r²SCAN+rVV10 predicts that PKU-5 (Al4B6O15) has a calculated energy band gap of 5.97 eV.
r²SCAN gives a C_i center in Ga2InNi3 in P6/mmm, no. 191 a binding energy for single-C insertion of -2.62 eV, a volume change on inserting one C atom of 10.4 Å^3 and a C-induced change in net cell magnetic moment (one atom added) of 0.00 μB.
PBEsol gives Mo15ErC8 in P1, no. 1 a formation energy per atom of -0.19 eV per atom.
r²SCAN predicts that half-Heusler GaPtTa has a bulk modulus B_0 of 194 GPa.
r²SCAN+rVV10 predicts that OsPr6Cs4I13 in C2/m, no. 12 has a formation energy per atom of -1.55 eV per atom.
r²SCAN predicts that a (010)-oriented CdLiTeBr surface in Pmn2_1, no. 31 has a surface formation energy of 0.14 J m-2.
r²SCAN gives MnSi15N32 in R-3 (remark: the magnetic order is undecided) a maximum local magnetic moment of 2.59 μB, a saturation magnetisation μ_0M_s of 0.10 T and a min(E_non-FM) − E_FM of -0.4 meV per magnetic atom.
r²SCAN+U+rVV10 predicts that V2TiLiF15 in P2_1, no. 4 has a net magnetic moment μ of 0.00 μ_B/atom.
PBEsol predicts that a (10-11)-oriented InSc2N surface in P6_3/mmc, no. 194 has a surface formation energy of 1.42 J m-2.
band alignment in G0W0 (on r²SCAN's bands) gives a (001)-oriented Al2Ba6TeO12 surface in Fmmm, no. 69 an E_vac − E_VBM (G0W0, lowest-energy surface) of 4.28 eV and an E_vac − E_CBM (G_0W_0) of -0.45 eV.
r²SCAN gives a dilute O dopant in Th2C in P-3m1, no. 164 a C-site substitutional solution enthalpy of O of -5.04 eV, a ΔH_sol(O on C site) at saturation of 1.25 eV and a relaxation volume of O on the C site of -3.2 Å^3.
r²SCAN+rVV10 predicts that NaCr4Tc(CO)20(C2HNF2)3(CN)F2 in P1, no. 1 has an average volume per atom of 13.3 Å³ per atom.
r²SCAN predicts that MoWMg2N4 in Pm, no. 6 has a bulk modulus B_0 of 241 GPa.
r²SCAN+rVV10 gives RhZn3Mg12Te16 in I-43m, no. 217 a shear modulus of 15 GPa and an E of 39 GPa.
r²SCAN gives RhPdSe2S2 in Pca2_1, no. 29 a ρ of 6.31 g/cm^3, an E_hull (compound itself excluded from the hull) of 65 meV per atom, an E_coh of 3.80 eV per atom and a D(E_F) of 0.45 per eV per atom.
r²SCAN+rVV10 predicts that InScSe2 in P6_3/mmc, no. 194 has a Wulff-shape surface energy Σγ_hkl A_hkl/ΣA_hkl of 0.39 J m-2, a largest {hkl} Wulff area fraction of 50 %, a flatness of the Wulff construction of 1.97, an elongation of the Wulff polyhedron of 1, a Wulff shape sphericity Ψ of 0.80 and an energy of formation of a 5 nm nanocrystal of -1.276 eV per atom.
r²SCAN predicts that Pt2Ho3 in R-3, no. 148 has a formation energy per atom of -1.20 eV per atom.
r²SCAN predicts that the (100) surface of VP2O7 in Fdd2 (on: cation) has an E_ads (H2O, metal/metalloid ion site) of -1.62 eV, an E_ads (NH3, metal/metalloid ion site) of -1.93 eV and a cation-site adsorption energy of H2O relative to that of NH3 of 0.31 eV.
HSE06 gives PdBaSe in P2_13, no. 198 a calculated minimum direct band gap of 1.66 eV and a calculated E_gap with SO coupling of 1.14 eV.
HSE06 gives Mo3TeS5 in Cmc21 a calculated minimum direct band gap of 1.48 eV and a calculated E_gap with SO coupling of 1.27 eV.
HSE06 gives VMgO2 in I4_1/amd, no. 141 an average volume per atom of 9.6 Å³ per atom.
As measured, CdS (F-43m) has a volume of 24.81 Å³/atom (diffraction). r²SCAN+rVV10 gives cadmium monosulfide (CdS) in P6_3/mmc, no. 194 an average volume per atom of 20.1 Å³ per atom.
r²SCAN gives Mg15CaGe16AsN31 in P1, no. 1 a shear modulus of 85 GPa and an E of 214 GPa.
PBEsol predicts that a (10-14)-oriented Ga2Ni2Li2Si surface in R-3m, no. 166 (no spin) has a vacuum work function of 3.57 eV.